Computed values

crystal	symmetry	case	theory	remark	result	observed
Nb2Pt3	I4/mmm	on the lattice of Hf2Pt3	PET-OMat-S (machine-learned potential)	-	lowest optical phonon at the zone centre (negative if imaginary) -51.65 cm⁻¹	-
alpha-germanium telluride	-	uniaxial [11-20] strain of +2%	r2SCAN	-	lowest optical phonon at the zone centre (negative if imaginary) 91.59 cm⁻¹; mean lattice thermal conductivity at 300 K 3.032 W/(m K); lattice thermal conductivity across the c axis at 300 K 3.697 W/(m K); lattice thermal conductivity along the c axis at 300 K 1.702 W/(m K); mean lattice thermal conductivity at 300 K with a single isotope of each element 3.106 W/(m K)	GeTe (R3m): thermal conductivity = 3 W/(m K) (1e+21 carriers per cm³, 300 K, lattice part, pristine, p-type); unstrained GeTe (R3m): thermal conductivity = 8 W/(m K) (300 K), thermal conductivity = 1.75 W/(m K) (polycrystal, 295 K, less the electrons' part, laser flash)
Zn3Al2S5Se	R3	-1.5% biaxial strain in the (0001) plane	PBEsol	-	lowest optical phonon at the zone centre (negative if imaginary) 74.15 cm⁻¹; mean electronic relative permittivity 5.833; long-wavelength refractive index (mean over directions) 2.415; birefringence (extraordinary less ordinary index) 0.043	-
BaAuGaGe2	I-4m2	-	PET-MAD-S 1.6 (machine-learned potential)	-	lowest optical phonon at the zone centre (negative if imaginary) 14.15 cm⁻¹	-
2H-tin disulfide	-	biaxially strained by -0.8% in the (10-10) plane	LDA	-	lowest optical phonon at the zone centre (negative if imaginary) 201.2 cm⁻¹	-
MgYPtGe2	I-4m2, No. 119	-	WC	-	lowest optical phonon at the zone centre (negative if imaginary) 73.90 cm⁻¹	-
V5Mo	P-3m1, No. 164	biaxially strained by -1.2% in the (0001) plane	HISS	doubtful: it relaxed to a cell whose proportions differ from the given one's by over 8%	lowest optical phonon at the zone centre (negative if imaginary) 94.25 cm⁻¹	-
CdPt2In	Pmm2	-	BEEF-vdW	-	lowest optical phonon at the zone centre (negative if imaginary) 19.16 cm⁻¹	-